Crystal, Space group, Case, Theory, Remark, Result, observed
alpha-Mg2SiO4, -, -, r2SCAN meta-GGA, -, average volume per atom 10 Å³ per atom, volume = 10.34 Å³/atom (diffraction)
NdAu2Al2, P4/nmm, (100) surface, r2SCAN meta-GGA, -, surface energy per unit area 1.4 J m-2, -
pyrite-type MgTe2, -, -, r²SCAN+rVV10, -, G-modulus 26 GPa; modulus of elasticity in tension 66 GPa, -
Zn2SiO4-III, -, -, r²SCANh, -, computed direct band gap 4.36 eV; D_calc 4.29 g/cm³; energy above the convex hull of competing phases 15 meV/atom, "Zn2SiO4 (willemite, R-3): band gap = 5.4 eV, density = 3.9 g/cm³"
K4(CO3)2·3H2O, C2/c, (11-1) surface, r2SCAN meta-GGA, -, surface energy per unit area 0.4 J m-2, -
Ho2CdGe2, P4/mbm, (210) surface, r2SCAN meta-GGA, -, vacuum work function 4.1 eV, -
Ba2Zn4Sn3Si, P4mm, -, r2SCAN meta-GGA, -, net magnetic moment μ 0.0 μ_B/atom, -
Na6Pb3P4S16, R3m, -, r2SCAN meta-GGA, -, E_form -0.8 eV per atom, -
inverse spinel Zn2SnO4, Imma, -, r2SCAN meta-GGA, -, D_calc 6.40 g/cm³; energy above the convex hull of competing phases 17 meV/atom; E_coh 4.19 eV per atom, "Zn2SnO4 (spinel, Fd-3m): density = 6.393 g/cm³ (X-ray density)"
AlTaO4, C2/m, zinc at an interstitial site (Zn_i), "r²SCAN, against HSE06's band edges", -, "donor energy level below the bottom of the conduction band 1.76 eV; deepest defect transition level, from the nearer of the VBM and CBM 1.76 eV", -
GeSi15S32, I-4, -, B3LYP, -, bandgap calculated with spin–orbit coupling (SOC) 4.28 eV; D_calc 2.18 g/cm³; energy above the convex hull of competing phases 69 meV/atom, -
Sr7W16SbO48, P1, -, r²SCAN+U, -, compression modulus 88 GPa, -
CaNb2O4, Pbcm, -, r²SCANh, -, computed energy band gap 2.1 eV, -
Zn2SiS4, I-4, (112) surface, r2SCAN meta-GGA, about 1.1 eV less on a face of like energy, ionization potential (semilocal DFT) 7.05 eV; electron affinity (semilocal DFT) 3.86 eV, -
Zn2SeS, P-4m2, no spin, r2SCAN meta-GGA, -, average volume per atom 21 Å³ per atom, -
stannite Cu2CdSnSe4, I-42m, neutral selenium vacancy (V_Se), r2SCAN meta-GGA, -, M_tot(with vacancy) − M_tot(pristine) 0.00 Bohr magnetons, -